Computed values

cubic Hf₂TiN₄ [Fd3̄m]
functional: r2SCAN
V/N: 12.5 Å^3/atom

monoclinic CoFe₄F₁₅ [P2₁/m]
functional: r2SCAN+U
D_calc: 3.38 g/cm3

monoclinic Mg₃Mn₂N₄ [C2/m]
functional: r2SCAN
maximum on-site magnetic moment: 2.97 Bohr magnetons
saturation magnetization: 0.00 T
lowest energy among non-FM spin configurations, referenced to FM: -245 meV per magnetic atom

triclinic Cs₅CBr₄ [P1̄], (100) facet
functional: r2SCAN
γ_surf: 0.15 J/m^2

orthorhombic Tc₂MnB [Cmcm], (041) facet
functional: r2SCAN
work function φ: 4.44 eV

orthorhombic InHfSbS₅ [Pnma]
functional: r2SCAN+rVV10
V/N: 23.8 Å^3/atom

tetragonal Mn₂IrPt [P4/mmm]
functional: r2SCAN
maximum on-site magnetic moment: 3.77 Bohr magnetons
lowest energy among non-FM spin configurations, referenced to FM: -153.9 meV per magnetic atom

Hf3Cr3Si3H2 [Pmmn]
functional: r2SCAN
B0: 141 GPa

orthorhombic Y₁₁Ni₄In₉ [Cmmm]
functional: PBEsol+DMFT at 600 K with a fixed double counting, paramagnetic
DMFT gap in the paramagnetic phase: 0.0 eV
mass enhancement m*/m from DFT+DMFT: 1.03
DMFT-calculated electronic heat capacity coefficient per f.u.: 29.3 mJ/(mol K²)
largest DMFT instantaneous on-site magnetic moment (z component): 1.01 Bohr magnetons
largest long-lived local moment of the paramagnet along a single axis from dynamical mean-field theory: 0.04 Bohr magnetons

MgCu2-type ScFe₂, (211) facet
functional: r2SCAN
γ_surf: 2.10 J/m^2

rhombohedral NbFeNiAs [R3m]
functional: r2SCAN+rVV10
E_f: 0.03 eV atom⁻¹

tetragonal Zn₃Fe₂SiS₈ [P4̄]
functional: HSE06
theoretical min. direct gap: 2.29 eV

RuSiO5 [C2/m]
functional: r2SCAN+rVV10
V/N: 13.6 Å^3/atom

rhombohedral NiCrO₃ [R3̄]
functional: r2SCAN
theoretical min. direct gap: 0.32 eV

chalcopyrite lithium indium ditelluride
functional: HSE06
theoretical electronic band gap: 2.32 eV
measured: band gap 1.46 eV (chalcopyrite)

monoclinic Ga₄O₅ [Pc]
functional: r2SCAN
theoretical electronic band gap: 2.35 eV

orthorhombic ordered Mg₀.₇₅Hg₀.₂₅O [Pmn2₁]
functional: HSE06
theoretical electronic band gap: 2.57 eV

orthorhombic Li₂CdSnGe [Imma]
functional: r2SCAN
V/N: 20.5 Å^3/atom

Ba4Zn3Fe2Si3O16 [P1]
functional: HSE06
theoretical electronic band gap: 3.68 eV

Ba2Y2S5 [P21/m]
functional: r2SCAN
V/N: 27.8 Å^3/atom

orthorhombic magnesium metasilicate [Pbcn]
functional: r2SCAN
electronic contribution to the dielectric constant from r2SCAN: 2.68
measured: MgSiO3 (Pbca): electronic permittivity 2.76 (along a, 60 K, polarised infrared reflectance)

triclinic ZnBeAlSi₂BN₆ [P1]
functional: r2SCAN
shear modulus of elasticity: 167 GPa
E-modulus: 408 GPa

Li2BaCl4 [I422]
functional: r2SCAN0
remark: the crystal is unstable
span of the voltage stability range referenced to Li: 4.03 V

tetragonal Ti₄V₄N₇ [I4/mmm]
functional: r2SCAN
maximum on-site magnetic moment: 1.31 Bohr magnetons
saturation magnetization: 0.00 T
absolute value of the spin polarization at EF: 0.00 %
lowest energy among non-FM spin configurations, referenced to FM: -162 meV per magnetic atom